First-principles data

Formula, Space group, System, Method, Result, experiment
monoclinic SbAsTe₃, C2/m, -, r²SCAN+D3(BJ), lattice constant a 14.71 Å; lattice constant b 4.149 Å; lattice constant c 10.31 Å; density 6.158 g/cm³; mean distance to the nearest neighbour 2.810 Å; β of the conventional cell 96.78 °, -
EuAg2Si2, I4/mmm, -, PBEsol, lattice constant a 4.209 Å; lattice constant c 10.51 Å; density 7.563 g/cm³; mean distance to the nearest neighbour 2.588 Å; shortest distance from Eu to its first shell of neighbours 3.191 Å; longest distance from Eu to its first shell of neighbours 3.366 Å, "a = 4.309, c = 10.49 Å (diffraction)"
triclinic Cr₃Mo₃W₆C₇N₅, P1, -, r2SCAN, lattice constant a 4.924 Å; lattice constant b 4.925 Å; lattice constant c 11.15 Å; density 12.06 g/cm³; mean distance to the nearest neighbour 2.112 Å; shortest distance from W to its first shell of neighbours 2.137 Å, -
monoclinic GaIn₃Se₃S, Cm, (100) plane strained biaxially by -1%, HSE06+D3, lattice constant a 17.13 Å; lattice constant b 3.874 Å; lattice constant c 6.727 Å; density 5.123 g/cm³; mean distance to the nearest neighbour 2.516 Å; shortest distance from Se to its first shell of neighbours 2.449 Å, -
tetragonal GaFeY, P4/nmm, (110) plane strained biaxially by +2%, r2SCAN, lattice constant a 4.274 Å; lattice constant c 6.375 Å; density 6.118 g/cm³; mean distance to the nearest neighbour 2.573 Å; shortest distance from Ga to its first shell of neighbours 2.442 Å; longest distance from Ga to its first shell of neighbours 2.442 Å, -
orthorhombic Al₄Pt₂W₂Nb, C222, pressure: 4 GPa, r2SCAN, lattice constant a 4.734 Å; lattice constant b 8.434 Å; lattice constant c 6.866 Å; density 11.62 g/cm³; mean distance to the nearest neighbour 2.622 Å; shortest distance from Al to its first shell of neighbours 2.583 Å, -
tetragonal ferric antimonate, I4₁md, magnetic ordering: ferromagnetic, r2SCAN, lattice constant a 6.551 Å; lattice constant c 6.045 Å; density 6.185 g/cm³; mean distance to the nearest neighbour 1.941 Å, "FeSbO4 (rutile, P42/mnm): density 6 g/cm³ (powder)"
monoclinic Ni₂Mn, P2₁/m, uniaxially strained by +1.5% along [100], PBEsol, lattice constant a 2.518 Å; lattice constant b 4.023 Å; lattice constant c 6.539 Å; density 8.803 g/cm³; mean distance to the nearest neighbour 2.454 Å; shortest distance from Ni to its first shell of neighbours 2.441 Å, -
monoclinic In₂Ag₄Ca₃, C2/m, uniaxially strained by +2.4% along [100], r2SCAN, lattice constant a 11.57 Å; lattice constant b 4.713 Å; lattice constant c 9.103 Å; density 5.812 g/cm³; mean distance to the nearest neighbour 2.922 Å; shortest distance from Ca to its first shell of neighbours 3.112 Å, -
cubic Co₂Ta, Fd3̄m, uniaxially strained by -3% along [111], PBEsol, lattice constant a 6.614 Å; density 13.73 g/cm³; mean distance to the nearest neighbour 2.434 Å; shortest distance from Co to its first shell of neighbours 2.309 Å; longest distance from Co to its first shell of neighbours 2.368 Å; mean transverse strain 0.826 %, "unstrained Co2Ta (α, MgZn2 type, P63/mmc): density 12.73 g/cm³ (X-ray density, X-ray diffraction); unstrained Co2Ta (Fd-3m): a = 6.71 Å (diffraction)"
W3GaC2, P63/mmc, at 8 GPa, r2SCAN, lattice constant a 3.038 Å; lattice constant c 18.09 Å; density 14.83 g/cm³; mean distance to the nearest neighbour 2.215 Å; shortest distance from C to its first shell of neighbours 2.097 Å; longest distance from C to its first shell of neighbours 2.174 Å, -
tetragonal CuCa₃N₂O, P4/mmm, -, r2SCAN, lattice constant a 3.492 Å; lattice constant c 8.530 Å; density 3.637 g/cm³; mean distance to the nearest neighbour 2.121 Å; shortest distance from Ca to its first shell of neighbours 2.332 Å; longest distance from Ca to its first shell of neighbours 2.473 Å, -